Calculated properties

| formula | symmetry | measured | theory | result |
|---|---|---|---|---|
| orthorhombic Na2Mn4CdP4 | Pmm2, No. 25 | - | r2SCAN meta-GGA | volume per atom 20.2 Å^3/atom |
| α-lead tin fluoride | - | density 6.57 g/cm³ (tetragonal, X-ray density) | r²SCAN+rVV10 | density 7.12 g/cm³; formation energy with respect to competing phases -12 meV per atom; cohesive energy 4.21 eV/atom |
| hexagonal Y6PtAs2 | P-62m, No. 189 | - | r2SCAN meta-GGA | formation energy from the elements -1.04 eV/atom |
| rhombohedral CaHgO2 | R-3m, No. 166 | - | r²SCAN+rVV10 | magnetization M 0.00 Bohr magnetons per atom |
| orthorhombic LiMn2Cl6 | Fdd2, No. 43 | - | r²SCAN+U | volume per atom 23.2 Å^3/atom |
| rhombohedral Ir3InGaS2 | R-3m, No. 166 | - | r2SCAN meta-GGA | magnetization M 0.00 Bohr magnetons per atom |
| monoclinic MnAl2O5 | C2/c, No. 15 | - | r²SCAN+U | density 4.36 g/cm³; formation energy with respect to competing phases 13 meV per atom |
| orthorhombic vanadium monoxide (VO) | Amm2, No. 38 | - | r²SCAN+U+rVV10 | magnetization M 0.00 Bohr magnetons per atom |
| orthorhombic MnSn4Te5 | Pmn2_1, No. 31 | - | r2SCAN meta-GGA | largest site-resolved magnetic moment 4.27 μ_B; saturation magnetic polarisation Js 0.00 T; energy of the lowest non-ferromagnetic order relative to the ferromagnetic state -298 meV per magnetic atom |
| LiAlSi2N4 | P1 | - | GGA-PBE | magnetization M 0.00 Bohr magnetons per atom |
| monoclinic GaAl3O6 | Pc, No. 7 | - | GGA-PBE | density 4.51 g/cm³; formation energy with respect to competing phases 17 meV per atom; cohesive energy 5.84 eV/atom |
| tetragonal manganese orthosilicate (Mn2SiO4) | I-42d, No. 122 | Mn2SiO4 (orthorhombic, Pnma): ordered moment 5 μB (for Mn, 4.2 K) | r2SCAN meta-GGA | largest site-resolved magnetic moment 4.01 μ_B; saturation magnetic polarisation Js 0.00 T; energy of the lowest non-ferromagnetic order relative to the ferromagnetic state -81 meV per magnetic atom |
| NaCl-type strontium telluride | - | - | r²SCAN+rVV10 | elastic shear modulus 23 GPa; Young's modulus 58 GPa |
| tetragonal Cs5AuSn4 | I-4, No. 82 | - | a learned potential, which relaxed it where DFT didn't | V (MLIP-relaxed) 46.42 Å^3/atom |
| cubic Na2Sn2Te3 | I2_13, No. 199 | - | r²SCAN+rVV10 | formation energy from the elements -0.58 eV/atom |
| RbBF4 | R3m | - | r2SCAN meta-GGA | theoretical band gap 8.81 eV |
| tetragonal Sm3Bi2 | I4/mmm, No. 139 | - | GGA-PBEsol | Hubbard-I promotion energy of an f electron into empty conduction states 5.8 eV |
| triclinic K3As7 | P-1, No. 2 | - | r²SCAN+rVV10 | volume per atom 31.6 Å^3/atom |
| orthorhombic copper antimony disulfide (CuSbS2) | Pnma, No. 62 | volume 20.70 Å³/atom (diffraction) | HSEsol | volume per atom 20.1 Å^3/atom |
| Sr2InTaO6 | R-3 | Sr2InTaO6 (P21/c): band gap 3.84 eV (powder, diffuse reflectance) | HSE06 hybrid DFT | theoretical direct gap Eg^dir 6.04 eV |
| Au2Ga2Sn | P63/mmc | - | r2SCAN meta-GGA | incompressibility 88 GPa |
| tetragonal Pb4O(SO4)3 | I-4, No. 82 | - | GGA-PBE | formation energy from the elements -1.34 eV/atom |
| monoclinic (H3O)HS2O3Cl4 | P2_1, No. 4 | - | r²SCAN+D4 | theoretical direct gap Eg^dir 2.89 eV |
| monoclinic SmLuO3 | Cm, No. 8 | - | GGA-PBE | formation energy from the elements -3.42 eV/atom |
| orthorhombic IrInSn | Fddd, No. 70 | - | r2SCAN meta-GGA | magnetization M 0.00 Bohr magnetons per atom |
| Na3Al2Sn2Bi | Cmcm | - | r²SCAN+rVV10 | density 4.48 g/cm³; formation energy with respect to competing phases 17 meV per atom; cohesive energy 2.79 eV/atom; N(EF) 0.072 per eV per atom |
| monoclinic YAlMoO6 | P2_1, No. 4 | - | GGA-PBE | theoretical band gap 3.61 eV |
| hexagonal NaVN2 | P6_3/mmc, No. 194 | - | a learned potential, on a structure that the potential relaxed and DFT didn't | MLIP-relaxed volume (no DFT relaxation) 10.17 Å^3/atom; E_f (MLIP energy and geometry, not DFT-relaxed) -0.507 eV/atom; MLIP energy above competing phases (MLIP-relaxed structure, no DFT relaxation) 157 meV per atom |
| trigonal MgCdS2 | P3m1, No. 156 | - | r²SCAN+rVV10 | density 3.51 g/cm³; formation energy with respect to competing phases 30 meV per atom; cohesive energy 3.54 eV/atom |
| Bi4Co3MnO12 | P1 | - | r2SCAN meta-GGA | volume per atom 12.9 Å^3/atom |
| trigonal MnPd2F6 | P-31m, No. 162 | - | PBE0 | theoretical band gap 3.59 eV |
| Sr2CoIrO6 | C2/m | - | r²SCAN+U | volume per atom 12.5 Å^3/atom |